Formula & Symmetry & System & Method & Remark & Result & measured \\
\hline
InPbCsCl6 & No. 149 & - & PBEsol & - & elastic constant C13 9.45 GPa; elastic constant C33 11.84 GPa; elastic constant C44 5.54 GPa; Poisson's ratio (Hill average) 0.365 & - \\
SrO2 & No. 63 & K atom occupying a Sr lattice site, 1 out of 12 & HSE06 & doubtful: it includes the strain energy of another functional's geometry & substitution energy 4.33 eV & - \\
MnPt3 & P63/mmc & (0001) surface, 6.7 Å film & GAM & doubtful & spin polarisation near the Fermi level -8.48 % & - \\
Ga6Pd2Ni2Ca & No. 38 & - & optB88-vdW & doubtful: it includes the strain energy of another functional's geometry & formation energy -0.46 eV/atom & - \\
SnPb4S4Se & No. 44 & - & PET-OMat-S (machine-learned potential) & - & formation energy -0.52 eV/atom & - \\
Sn3La6N2 & No. 139 & - & PBEsol & - & calculated band gap 0.00 eV & - \\
Sr2GaAl7 & P-4m2 & Sn substituting for Ga, 1 in 4 & r2SCAN+SOC & - & density of states within about 0.4 eV of the Fermi level 0.240 states/eV per atom & - \\
NiAs-type SnCu & P63/mmc & Ni substituting for Cu, 1 in 16 & r2SCAN+rVV10 & - & density of states within about 0.4 eV of the Fermi level 0.280 states/eV per atom & - \\
CoAsO4 & No. 12 & isolated sheet, N = 2 layers & LDA & - & mean electron effective mass 0.83 m_e & - \\
NbTi(110) surface & No. 123 & 14.5 Å thick film & SOGGA & - & density of states within about 0.2 eV of the Fermi level 1.622 states/eV per atom & - \\
hexagonal perovskite Nb4Ba5O15 & - & - & r2SCAN0 & - & calculated band gap 5.29 eV & band gap = 3.59 eV (powder, UV-vis diffuse reflectance) \\
Hf7C3 & No. 166 & neutral Hf vacancy (site 2 of 4), 30-atom supercell & HSE06 & - & density of states within about 0.4 eV of the Fermi level 0.457 states/eV per atom & - \\
La2MgSr8Ba & No. 44 & - & vdW-DF-C09 & - & calculated band gap 0.00 eV & - \\
AgV4Te8 & No. 119 & S atom occupying a Te lattice site (4-fold site), 1 out of 16 & PBEsol+DMFT & - & largest lasting moment of a d shell in the paramagnet 1.716 μB; largest instantaneous moment of a d shell 2.415 μB & - \\
IrGaGe2 & Cmcm & - & r2SCAN+SOC & - & volume 16.5 Å³/atom & - \\
CrMo3(110) surface & No. 123 & 4.3 Å thick film & HISS & doubtful & density of states within about 0.2 eV of the Fermi level 0.908 states/eV per atom & - \\